crystal	symmetry	case	theory	volume per atom [A^3/atom]	experiment
Cd2SnGeSb4	Ama2	-	PBEsol	32.6	-
Co₂LaGeSb	P4/nmm, No. 129	-	r2SCAN	18.5	-
Sr4Mg4SnPb3	Pm	-	PBEsol	29.5	-
InNiSr	Pnma, No. 62	-	MACE-MPA-0 (machine-learned potential)	23.9	-
Tl₂CaSe₂O₈	R-3m, No. 166	-	r2SCAN	15.9	-
Cu₃AsSe₄	P-43m, No. 215	-	PET-OMat-S (machine-learned potential)	22.1	-
ScPd2Cd	Fm-3m	-	MS2	17.0	-
Ta3Sn	Pm-3n	+2% biaxial strain in the (110) plane	CHGNet 0.3.0 (machine-learned potential)	19.1	unstrained Ta3Sn (Pm-3n): volume = 18.36 Å³/atom (diffraction)
LuMgSn2	P4/nmm	-	HSE06	24.3	-
Ga₃IrCe	I4mm, No. 107	-	HSE06	18.9	-
ordered AgSn₀.₅Ge₀.₅SiP₃	P1, No. 1	P1 order with 57% unlike pairs	r2SCAN	21.0	-
Mo₂TiS₈	P-3m1, No. 164	at 2 GPa	rev-vdW-DF2	21.6	-
Ga₂Ti	Cmmm, No. 65	-	PBEsol	15.2	-
rock-salt SnTe	-	+1% uniaxial strain along [111]	LDA	31.0	unstrained SnTe (Fm-3m): volume = 31.55 Å³/atom (diffraction)
La₆C₂SnSb	Fm-3m, No. 225	-	mBEEF	27.6	-
SnCoAg₂S₄	I-4, No. 82	+1% biaxial strain in the (001) plane	PBEsol	21.5	-